Simulation summary

Task: estimate the HSE06 hybrid DFT result for MgGeIn2Sb2O8 (space group Cm, monoclinic) (on the lattice of MgGeAl2In2O8).
Answer: calculated band-gap energy 2.21 eV

Q: What does HSE06 hybrid DFT give for V2SiP2S2 (space group P-6m2, hexagonal)?
A: The calculated band-gap energy is 0.00 eV.

Task: estimate the HSE06 hybrid DFT result for La2ZnSi (space group P4/mmm, tetragonal).
Answer: calculated band-gap energy 0.00 eV

Q: What does HSE06 hybrid DFT give for NbCu2Al (space group Fm-3m, cubic)?
A: The calculated band-gap energy is 0.00 eV.

Task: estimate the HSE06+D3(BJ) result for SnO (stannous oxide) (space group Pmn2_1, orthorhombic) (+6.75% shear strain between [100] and [001]).
Answer: calculated band-gap energy 2.07 eV
Experiment gives unstrained SnO (P4/nmm) a band gap of 0.7 eV.

Task: estimate the HSE06+D3 result for OCl2 (space group I4_1/amd, tetragonal) (at 1 GPa).
Answer: calculated band-gap energy 3.05 eV

Task: estimate the HSE06 hybrid DFT result for NaVF3 (space group Imma).
Answer: calculated band-gap energy 2.64 eV

Q: What does HSE06+D3 give for ZrTiS4 (space group P2/m, monoclinic) (+3% biaxial strain in the (100) plane)?
A: The calculated band-gap energy is 1.26 eV.